compound & symmetry & system & method & remark & result & experimental value \\
\hline
orthorhombic BaSi2 & Pnma & under 2 GPa & r2SCAN meta-GGA & - & length of lattice vector a 8.842 angstrom; lattice parameter b 6.648 angstrom; c lattice constant 11.42 angstrom; ρ 3.830 g/cm^3; nearest-neighbor distance averaged over all atoms 2.707 angstrom; d_min(Ba–first shell) 3.344 angstrom & BaSi2 (Pnma): a = 8.92, b = 6.75, c = 11.57 Å (diffraction, on the paper's own axes); BaSi2 (orthorhombic BaSi2 type, Pnma) at ambient pressure: density 3.68 g/cm³ \\
triclinic C2H8ClN5O & P-1 & - & r2SCAN+D3(BJ) & - & calculated VBM–CBM gap 4.71 eV & - \\
Cr6C5 & C2/m & - & r2SCAN meta-GGA & - & bulk modulus B 220 GPa & - \\
monoclinic Sr2NbN3 & C2/c & biaxially strained by +2% in the (001) plane & DFT (PBEsol) & - & V/N 17.8 Å³/atom & - \\
Ag4ZrTe4 & I-42m & - & HSE06 hybrid DFT & doubtful: it includes the strain energy of another functional's geometry & E_form -0.48 eV/atom & - \\
monoclinic Pb3Te2Br2 & C2/m & biaxially strained by -1.5% in the (001) plane & DFT (PBEsol) & - & V/N 35.3 Å³/atom & - \\
Ag3Sn2 & C2/m & - & r2SCAN+SOC & - & calculated VBM–CBM gap 0.00 eV & - \\
cubic CsPbF3 & Pm-3m & - & DFT-LDA & - & V/N 20.8 Å³/atom & volume 21.77 Å³/atom (diffraction) \\
monoclinic HfZrS3Se & Cm & - & HSE06+D3(BJ) & - & calculated VBM–CBM gap 1.57 eV & - \\
triclinic Zr3CrSi4C8 & P1 & - & DFT (PBEsol) & - & V/N 12.0 Å³/atom & - \\
monoclinic Pd4Au5 & C2/m & - & EAM (force field) & - & bulk modulus B 175 GPa & - \\
orthorhombic SrPdSn2 & Cmcm & - & HSEsol & - & V/N 25.3 Å³/atom & - \\